DFT results

We ran rev-vdW-DF2 on As2Cl4 [P-1] and found that its volume is 29 Å^3/atom.
We ran r2SCAN on AgAu [R-3m] and found that its volume is 17 Å^3/atom.
When rock-salt LaTe [Fm-3m] is calculated with r2SCAN, the volume is 34 Å^3/atom. In the lab, it shows a volume of 32.91 Å³/atom (diffraction).
When Sm3Co2Ge3 [Cmcm] is calculated with PBEsol, the volume is 19 Å^3/atom.
We ran r2SCAN on Hf2Si [I4/mcm] and found that its volume is 19 Å^3/atom.
We ran r2SCAN on CaB2C6 [Amm2] and found that its volume is 11 Å^3/atom.
We ran r2SCAN on Th2IrAu [R-3m] and found that its volume is 27 Å^3/atom.
When KIO4 [I41/a] is calculated with r2SCAN, the volume is 17 Å^3/atom. Measurements on it find a volume of 17.49 Å³/atom (diffraction).
We ran r2SCAN on CaCu2P2 [I4/mmm] and found that its volume is 16 Å^3/atom.
We ran r2SCAN on MnCo4Ge6 [I-42m] and found that its volume is 14 Å^3/atom.
We ran HSE06 on LiCdVF6 [P-31c] and found that its volume is 12 Å^3/atom.
When NbNi4As2 [P42/mnm] is calculated with r2SCAN, the volume is 13 Å^3/atom.
When Mg3Ga2Se6 [R3] is calculated with r2SCAN, the volume is 27 Å^3/atom.
When BiCu6O8Br [Fm-3m] is calculated with r²SCAN+U, the volume is 12 Å^3/atom.
We ran r2SCAN on Zr2Co2Zn [P4/mbm] and found that its volume is 16 Å^3/atom.
When Ca3Mg2Ni13 [R-3m] is calculated with r2SCAN, the volume is 14 Å^3/atom.